First-principles data

Within G0W0@r2SCAN, ZnCr2O4 [Fd-3m] (on the r2SCAN+U structure) is found to have a computed band gap E_g of 3.9 eV.
Within QSGW with the vertex, rhombohedral Sn2Na3ClF6 [#167] (on the r2SCAN structure) is found to have a computed band gap E_g of 6.5 eV. In the lab, Sn2Na3ClF6 (R-3c) shows a band gap of 3.88 eV (UV-vis-NIR diffuse reflectance).
Within r2SCAN+D4, orthorhombic Ba2SiO4 [#62] is found to have a computed band gap E_g of 5.4 eV.
orthorhombic Ba4B11O20F [#36] (on the r2SCAN structure) was studied in DD-r2SCANH with spin-orbit coupling, where its computed band gap E_g equals 8.8 eV.